formula & space group & case & theory & remark & result & experimental value \\
\hline
cubic rubidium fluoride & Fm-3m & on the lattice of CsF & GW (G₀W₀@PBE) & - & calculated smallest direct gap 8.351 eV & unstrained RbF (rock salt, Fm-3m): band gap 10.3 eV (mostly low-temperature values) \\
trigonal palladium ditelluride & P-3m1 & - & WC & - & density of states within about 0.2 eV of the Fermi level 0.500 states/eV per atom; mean Fermi velocity 6.778 10⁵ m/s & - \\
rhombohedral TiSiC₂ & R3m & on the lattice of GeSiC2 & DFT-r2SCAN & doubtful: the gap is so narrow that the bands may be crossed or inverted & calculated band gap 0.10 eV & - \\
magnesium aluminium oxide spinel & Fd-3m & -4.5% biaxial strain in the (001) plane & PBE0@PBE & - & calculated band gap 8.14 eV & - \\
NaTl-type LiGa & - & - & PET-OMAD-S (machine-learned potential) & - & bulk modulus 45 GPa & - \\
ScCu2Si2 & I4/mmm & - & DFT-PBEsol & - & density of states within about 0.2 eV of the Fermi level 0.228 states/eV per atom; shear modulus (Hill average) 72.62 GPa; Young's modulus (Hill average) 184.4 GPa; elastic constant C11 204.1 GPa; elastic constant C12 80.13 GPa; elastic constant C13 99.23 GPa & - \\
epsilon-Ti2N & P42/mnm & +2.4% uniaxial strain along [110] & DFT (LDA) & - & volume 11.9 Å³/atom & unstrained Ti2N (P42/mnm): volume 12.37 Å³/atom (diffraction) \\
Heusler TiFe₂Sn & - & - & DFT-PBEsol & - & bulk modulus 207 GPa & - \\
tetragonal intermetallic TiMo₂ & I4/mmm & - & PET-MAD-S 1.6 (machine-learned potential) & - & volume 16.0 Å³/atom & - \\
tetragonal thallium gallium selenide & I4/mcm & - & DFT-PBEsol & - & bulk modulus 33 GPa & - \\
6H-carborundum & P6₃mc & +1.6% uniaxial strain along [0001] & DFT-PBEsol & - & lowest optical phonon at the zone centre (negative if imaginary) 138.9 cm⁻¹; mean lattice thermal conductivity at 300 K 324.7 W/(m K); lattice thermal conductivity across the c axis at 300 K 370.0 W/(m K); lattice thermal conductivity along the c axis at 300 K 234.2 W/(m K); mean lattice thermal conductivity at 300 K with a single isotope of each element 365.4 W/(m K) & SiC (6H, P63mc): thermal conductivity 4.9 W/(cm K) (293 K, doping 1e17 cm-3); unstrained SiC (6H, P63mc): thermal conductivity 490 W/(m K) (single crystal, in the basal plane, 300 K, high purity), thermal conductivity 273 W/(m K) (single crystal, along c, 300 K, semi-insulating) \\
HfZrV2N4 & P4/mmm & - & rVV10 & - & net moment 0.30 μB/atom & - \\